Crystal & Symmetry & Case & Theory & Remark & Atomic volume [A^3/atom] & experiment \\
\hline
orthorhombic Al$_4$Sn$_3$InLa$_2$ & Amm2, No. 38 & - & r2SCAN & doubtful: it relaxed to a cell whose proportions differ from the given one's by over 8% & 24.9 & - \\
Rh5Pt & P4/mmm & - & HSE06 & - & 13.8 & - \\
orthorhombic TaP & Pnma, No. 62 & - & HSE06 & - & 15.9 & - \\
tetragonal RhLaAsF & P4/nmm, No. 129 & - & HSE06 & - & 17.6 & - \\
tetragonal GaHg$_2$NaS$_4$ & I$\bar{4}$2m, No. 121 & - & r2SCAN & - & 24.5 & - \\
hexagonal AuAgBa$_2$As$_2$ & P$\bar{6}$m2, No. 187 & - & SevenNet-0 (machine-learned potential) & - & 28.5 & - \\
tetragonal Ru$_2$HfGe & P4/mmm, No. 123 & - & r2SCAN & - & 15.0 & - \\
CuGe2Sb3 & Imm2 & - & PBEsol & - & 27.4 & - \\
hexagonal Al$_2$Ag$_3$Sr & P6/mmm, No. 191 & - & HSE06 & - & 21.0 & - \\
tetragonal ordered ZnS$_{0.5}$Se$_{0.5}$ & I$\bar{4}$2d, No. 122 & -0.5% isotropic strain within the (110) plane & r2SCAN-L & - & 21.1 & - \\
Ti2Zr3WC3 & P3m1 & - & HSE06 & - & 15.0 & - \\
tetragonal InZn$_2$YMg & I$\bar{4}$m2, No. 119 & - & LDA & - & 19.6 & - \\
Co2NiGe2 & R3m & at 12 GPa & HSE12 & - & 10.9 & - \\
orthorhombic GaAl$_3$C$_2$O$_2$ & Fmm2, No. 42 & uniaxial strain ε = -0.8% along [010] & HISS & - & 11.2 & - \\
orthorhombic PtCs$_2$P$_2$ & Cmcm, No. 63 & - & LDA & - & 29.4 & - \\
Ba2LaTaSe6 & R-3 & - & PET-OMat-S (machine-learned potential) & - & 31.4 & - \\
tetragonal Zn$_2$NbTi & P4/mmm, No. 123 & uniaxial strain ε = -2% along [100] & PBEsol & - & 15.0 & - \\
tetragonal ZnCdMg$_2$Te$_4$ & P$\bar{4}$m2, No. 115 & - & PET-OMat-S+D3(BJ) (machine-learned potential) & - & 32.2 & - \\
Bi3FeO & Pm-3m & - & TPSS & not the ground state & 23.0 & - \\
triclinic TaSn$_2$Sb$_3$O$_{12}$ & P1, No. 1 & - & HSE06 & - & 12.8 & - \\
monoclinic MoSrO$_3$ & C2/m, No. 12 & - & r2SCAN & - & 12.5 & - \\
BaCu & P63/mmc & - & HSE06 & - & 37.3 & - \\
Mg3Au2Zn & P4/mmm & - & BLYP & - & 18.9 & - \\
cubic CoNbSi & F$\bar{4}$3m, No. 216 & - & M06-SX & - & 14.3 & - \\
cubic In$_3$BN$_4$ & P$\bar{4}$3m, No. 215 & - & PBEsol & - & 12.4 & - \\
tetragonal AlBAs$_2$ & P$\bar{4}$m2, No. 115 & +0.5% isotropic strain within the (001) plane & TM & - & 18.0 & - \\
tetragonal PdPt$_2$Ir & P4/mmm, No. 123 & - & r2SCAN-L & - & 15.3 & - \\
L12 Ni3Fe & Pm-3m & -1% uniaxial strain along [110] & EAM (force field) & - & 11.1 & unstrained Ni3Fe (Pm-3m): volume = 11.14 Å³/atom (diffraction) \\
cubic InRh$_2$Fe & Fm$\bar{3}$m, No. 225 & - & r2SCAN & - & 14.9 & - \\
trigonal Hg$_2$Mg$_2$SeTe$_3$ & P3m1, No. 156 & - & MACE-MPA-0 (machine-learned potential) & - & 34.4 & - \\
orthorhombic Mo$_3$B$_4$ & Immm, No. 71 & - & PBEsol & - & 9.5 & - \\
Heusler AlCo$_2$Nb & Fm$\bar{3}$m, No. 225 & - & LAK & - & 13.7 & - \\